{"formula": "Mg-Pt compound Mg2Pt", "sg": "Pnma", "xc": "r²SCAN", "E_f [eV/atom]": -0.71, "lab value": "Mg2Pt (I4/mcm): formation enthalpy -195.6 kJ/mol (powder, 298 K, solution calorimetry in tin)"}
{"formula": "Li-Pt compound Li2Pt", "sg": "P6/mmm", "xc": "r²SCAN", "E_f [eV/atom]": -0.56}
{"formula": "YGeBr", "sg": "P4/nmm", "xc": "r²SCAN", "E_f [eV/atom]": -1.32}
{"formula": "Na3InV2O8", "sg": "C2/m", "xc": "r²SCAN", "E_f [eV/atom]": -2.37}
{"formula": "CsNiAs (cesium nickel arsenide)", "sg": "Pnma", "xc": "r²SCAN", "E_f [eV/atom]": -0.45}
{"formula": "L10 VRh", "xc": "r²SCAN", "E_f [eV/atom]": -0.40}
{"formula": "Ba3ScTe5 (barium scandium telluride)", "sg": "P63/mcm", "xc": "r2SCAN+rVV10", "E_f [eV/atom]": -1.83}
{"formula": "KNi2As2 (potassium nickel arsenide)", "sg": "C2/m", "xc": "r²SCAN", "E_f [eV/atom]": -0.46}
{"formula": "Ba6PdPt2Te (barium palladium platinum telluride)", "sg": "C2/m", "xc": "r2SCAN+rVV10", "E_f [eV/atom]": -0.83}
{"formula": "Ba2CdAs2 (barium cadmium arsenide)", "sg": "P-4m2", "xc": "GGA-PBE", "E_f [eV/atom]": -0.83}
{"formula": "Al3SiCN3", "sg": "P3m1", "xc": "r²SCAN", "E_f [eV/atom]": -1.28}
{"formula": "Ca-Ni-Zn compound CaNi4Zn2", "sg": "P42/mnm", "xc": "r²SCAN", "E_f [eV/atom]": -0.16}
{"formula": "NaTlO2 (sodium thallium oxide)", "sg": "R-3m", "xc": "r²SCAN", "E_f [eV/atom]": -1.21}
{"formula": "LiAu(IO3)4", "sg": "P-1", "xc": "r²SCAN", "E_f [eV/atom]": -0.41}
{"formula": "BaTh3Si4", "sg": "Pmmn", "xc": "GGA-PBE", "E_f [eV/atom]": -0.61}
{"formula": "As2O5", "sg": "C2/c", "xc": "r²SCAN", "E_f [eV/atom]": -1.13, "lab value": "As2O5 (orthorhombic, P212121): formation enthalpy -924.9 kJ/mol (298.15 K)"}
{"formula": "YPdAl2", "sg": "Cmcm", "xc": "r²SCAN", "E_f [eV/atom]": -0.83}
{"formula": "CdTa(BF4)F6", "sg": "P21/c", "xc": "r²SCAN", "E_f [eV/atom]": -3.16}
{"formula": "MgTiW3N6 (magnesium titanium tungsten nitride)", "sg": "P1", "xc": "r²SCAN", "E_f [eV/atom]": -1.04}
{"formula": "La2SbI2", "sg": "P-3m1", "xc": "vdW-DF-cx", "E_f [eV/atom]": -1.42}
{"formula": "Th-Rh-Ir-Sn compound Th3RhIr2Sn3", "sg": "P-6", "xc": "r²SCAN", "E_f [eV/atom]": -0.97}
{"formula": "LiBiO3", "sg": "C2/m", "xc": "r2SCAN+rVV10", "E_f [eV/atom]": -1.31}
{"formula": "SmNiGe (samarium nickel germanide)", "sg": "I41md", "xc": "r²SCAN", "E_f [eV/atom]": -0.79}
{"formula": "K2Pt(NO2)3Cl3", "sg": "P21/m", "xc": "r2SCAN+rVV10", "E_f [eV/atom]": -0.93}